Na2S in Pnma by r2SCAN meta-GGA → mean atomic volume 21 Å3/atom [experiment: Na2S (Fm-3m): volume = 23.39 Å³/atom (diffraction)]
B2 NiAl in Pm-3m by r2SCAN meta-GGA → bulk modulus K 176 GPa [experiment: bulk modulus = 158 GPa]
rock-salt LaP, -1.5% biaxial strain in the (001) plane by PET-OMAD-S (machine-learned potential) → strain energy per atom 7.031 meV atom⁻¹, mean in-plane stress σ_∥ (positive = tensile) -2.953 GPa
RuO₂ in I4₁/amd, tetragonal by DFT (PBE) (remark: doubtful: it includes the strain energy of another functional's geometry) → energy difference ΔE vs. the rutile-type polymorph 179.6 meV atom⁻¹
RbCsSiBrI₅ in Imm2, orthorhombic, +1.6% biaxial strain in the (001) plane by GLLB-SC (remark: doubtful) → hole effective mass (harmonic mean over directions) 0.971 m0
MgCoO2 in P3m1 by PET-OMat-S (machine-learned potential) (remark: not the ground state) → frequency of the lowest Γ-point optical mode (negative values denote imaginary frequencies) 127.8 cm⁻¹
PdPtGe in I4̄m2, tetragonal by PET-OMat-S (machine-learned potential) → heat of formation -0.4 eV per atom
Li5AgO2S in P4/mmm, +1.5% uniaxial strain along [100] by MACE-MPA-0 (machine-learned potential) → strain energy per atom 0.758 meV atom⁻¹, uniaxial stress σ (positive in tension) 1.153 GPa
MoW₃Se₁₂ in P4, tetragonal, at 2 GPa by PBE+D3(BJ) (remark: doubtful: the gap is so narrow that the bands may be inverted) → hole effective mass (harmonic mean over directions) 0.651 m0
NaSbTe2 in R-3m, +1.2% uniaxial strain along [0001] by PBE+D3(BJ) → mean atomic volume 31 Å3/atom
W₂NbTaC₄ in P2/m, monoclinic, -0.5% biaxial strain in the (100) plane by PET-OMat-S (machine-learned potential) → strain energy per atom 0.918 meV atom⁻¹, mean in-plane stress σ_∥ (positive = tensile) -2.659 GPa
MoSeTe, nanosheet by DFT (PBEsol) (remark: doubtful) → electron effective mass m* 0.65 m0
TiCrHfN₃ in P3m1, trigonal by DFT (PBEsol) (remark: not the ground state) → density of electronic states g(E) within roughly 0.2 eV on either side of the Fermi level 0.369 states/eV per atom, degree of spin polarisation around E_F -1.08 %, maximum local spin moment 1.945 Bohr magnetons
D023 Al₃Hf by DFT (PBE) → bulk modulus K 105 GPa
MoWS₄, nanosheet by DFT (PBE) → ionization energy 5.8 eV
cubic Ag₂O in Pn3̄m, cubic, +1.6% uniaxial strain along [110] by DFT (PBE) → mass density 6.915 g/cm^3, average nearest-neighbour interatomic distance 2.083 angstrom, min. O–1NN distance 2.081 angstrom, maximum first-shell bond length around oxygen 2.085 angstrom, average lateral strain -0.798 % [experiment: unstrained Ag2O (Pn-3m): density = 7143 kg/m³ (290 K)]